Computed values

| formula | symmetry | system | functional | remark | result | measured |
|---|---|---|---|---|---|---|
| perovskite YTiO3 | - | - | DFT-PBE | - | Ti spin magnetic moment m_s 0.63 Bohr magnetons | ordered moment = 0.753 μB (for Ti, 2 K, neutron powder diffraction) |
| barium azide | P21/m, No. 11 | - | r2SCAN+D4 | - | static relative permittivity 6.8 | static permittivity = 7.7 |
| full-Heusler Co2MnGe | - | - | DFT-r2SCAN | - | average volume per atom 11.5 Å³ per atom | - |
| MgCr2O4 | Cmcm | - | HSEsol | - | theoretical smallest valence-to-conduction band separation at the same k-point 4.10 eV | MgCr2O4 (Fd-3m): band gap = 2.98 eV (nanostructure) |
| bcc vanadium | - | - | OFR2 | - | incompressibility 197 GPa | bulk modulus = 162 GPa |
| 2H-tungsten diselenide | - | - | r2SCAN+rVV10 | - | theoretical smallest valence-to-conduction band separation at the same k-point 1.61 eV | smallest direct gap = 1.62 eV (spectroscopic ellipsometry) |
| D023 zirconium trialuminide | I4/mmm, No. 139 | - | PET-OMATPES (a learned potential that was trained on r2SCAN), at its own relaxed structure and not DFT's | - | average volume per atom 17.2 Å³ per atom | volume = 17.28 Å³/atom (diffraction) |
| A15 trichromium silicide | - | - | LAK | - | average volume per atom 12.7 Å³ per atom | volume = 11.81 Å³/atom (diffraction) |
| In4(P2S6)3 | P21/c, No. 14 | - | MS2 | - | enthalpy of formation -0.42 eV per atom | - |
| CeVO4 | I41/amd | - | MS2 | - | enthalpy of formation -3.06 eV per atom | - |
| Li3NiCoMnO6 | C2 | - | PBE+U | the highest of several in any direction | LO(Γ) frequency 641 cm⁻¹ | - |
| orthorhombic lithium thiogallate | - | with r2SCAN cell and atomic positions | G0W0@r2SCAN | - | theoretical VBM–CBM gap 4.92 eV | band gap = 4.15 eV |
| rhombohedral titanium trifluoride | - | - | vdW-DF3-opt2 | - | Ti spin magnetic moment m_s 0.71 Bohr magnetons | - |
| CeB6 | Pm-3m | - | DFT (LDA) | - | polycrystalline shear modulus G 128 GPa; isotropic modulus of elasticity E 314 GPa; ν_iso 0.222; elastic tensor component C11 525 GPa; elastic tensor component C12 19.6 GPa; elastic tensor component C13 19.6 GPa | C11 = 473 GPa (single crystal, 200 K, ultrasonic), C12 = 16 GPa (single crystal, 200 K, ultrasonic) |
| wurtzite indium nitride | P63mc, No. 186 | - | DFT-r2SCAN | - | polycrystalline shear modulus G 56.9 GPa; ν_iso 0.319; elastic tensor component C11 222 GPa; elastic tensor component C12 108 GPa; elastic tensor component C13 90.2 GPa; elastic tensor component C44 50.9 GPa | C12 = 104 GPa (298 K); InN (P63mc): C11 = 225 GPa (film, grazing-incidence inelastic x-ray scattering), C13 = 108 GPa (film, grazing-incidence inelastic x-ray scattering), C44 = 55 GPa (film, grazing-incidence inelastic x-ray scattering) |
| NZP-type RbTi2(PO4)3 | - | - | AM05 | - | a-axis length 8.386 Å; unit-cell parameter c 23.599 Å | a = 8.29, c = 23.53 Å (295 K, diffraction) |
| perovskite BaZrS3 | Pnma | - | r2SCANh | - | theoretical VBM–CBM gap 1.88 eV | band gap = 1.81 eV (distorted perovskite, ceramic, 300 K, photoluminescence) |
| chromium | Im-3m, No. 229 | - | revPBE+D3 | - | longitudinal sound velocity 7.34 km s⁻¹; transverse elastic wave velocity 4.34 km s⁻¹; Θ_D 634 K | longitudinal speed of sound = 6608 m/s (293 K), transverse speed of sound = 4.005 km/s (polycrystal, 293 K), Debye temperature = 630 K (bcc) |
| CrB-type YSi | Cmcm | on the r2SCAN structure | RPA | - | enthalpy of formation -0.89 eV per atom | formation enthalpy = -135 kJ/mol (298 K) |
| SrCu2O2 | I41/amd, No. 141 | - | rev-vdW-DF2 | - | a-axis length 5.465 Å; unit-cell parameter c 9.845 Å | a = 5.469, c = 9.826 Å (powder) |
| alunite (KAl3(SO4)2(OH)6) | - | - | B3LYP | - | polycrystalline shear modulus G 43.8 GPa; isotropic modulus of elasticity E 103 GPa; ν_iso 0.174; elastic tensor component C11 170 GPa; elastic tensor component C12 41.9 GPa; elastic tensor component C13 17.9 GPa | - |
| beta-Ti3Au | Pm-3n, No. 223 | - | DFT-r2SCAN | - | enthalpy of formation -0.38 eV per atom | - |
| lithium trihydrogen selenite | Pc, No. 7 | - | r2SCAN+D4 | - | a-axis length 5.409 Å; unit cell dimension b 7.849 Å; unit-cell parameter c 7.078 Å; β 122.60 degrees | - |
| 3C-silicon carbide | F-43m, No. 216 | - | LAK | - | elastic tensor component C33 419 GPa; elastic tensor component C44 266 GPa; elastic tensor component C66 266 GPa | C44 = 256 GPa (cubic) |